DFT-r2SCAN run on DyAl₂Ge₂ (space group No. 164) finished: average volume per atom = 21 Å^3/atom
r²SCAN+rVV10 run on ZrSnTe (space group No. 129) finished: formation energy from the elements = -0.8 eV/atom
DFT-r2SCAN run on AgYS₂ (space group No. 227) finished: magnetization M = 0.0 μ_B/atom
DFT-r2SCAN run on U3O8(OH)2 (space group P-1) finished: average volume per atom = 14 Å^3/atom; vs experiment: volume 14.16 Å³/atom (diffraction)
DFT-PBE run on beta-cristobalite-type GeO2 (space group I-42d) finished: volumetric mass density = 3.46 g/cm3, energy above the lowest-energy combination of other phases = -389 meV per atom, cohesive energy (E_coh) = 4.92 eV/atom; vs experiment: GeO2 (phase not stated): density 4.28 g/cm³; GeO2 (tetragonal, P42/mnm): cohesive energy 4.9919 eV per atom (0 K)
DFT-r2SCAN run on SbTeI (space group P3m1) finished: magnetization M = 0.0 μ_B/atom
DFT-r2SCAN run on TaMn₆Ir₆ (space group No. 139) finished: magnetization M = 0.0 μ_B/atom
DFT-PBE run on Ca₃Ge₄B₁₂ (space group No. 10) finished: magnetization M = 0.0 μ_B/atom
RPBE against the same mixture run on NiMnAl₂O₆ (space group No. 146), compare: mixture finished: RPBE energy relative to the mixture of competing phases = 38 meV per atom
DFT-HSE06 run on CrMoO₄ (space group No. 65) finished: calculated energy gap = 1.7 eV
r²SCAN+rVV10 run on K2SrI4 (space group Imma) finished: formation energy from the elements = -1.7 eV/atom
DFT-r2SCAN run on U₂Fe₃Si₅ (space group No. 72) finished: max. atomic moment = 2.06 μB, saturation magnetization = 0.00 T, magnitude of the spin polarization at the Fermi level = 0.0 %
DFT-r2SCAN run on RbLi2YF6 (space group P21) finished: shear elastic modulus = 29 GPa, Young's modulus (Y) = 74 GPa
DFT-r2SCAN run on Cs₃Cr₃Bi₇Sb₂ (space group No. 1) finished: volumetric mass density = 6.54 g/cm3, energy above the lowest-energy combination of other phases = 77 meV per atom, cohesive energy (E_coh) = 2.42 eV/atom, density of states at the Fermi level = 0.52 per eV per atom
DFT-r2SCAN run on HfZrP (space group No. 186) finished: max. atomic moment = 0.05 μB, saturation magnetization = 0.05 T, magnitude of the spin polarization at the Fermi level = 42 %
r²SCAN+U run on FeVF₄ (space group No. 65) finished: formation energy from the elements = -2.8 eV/atom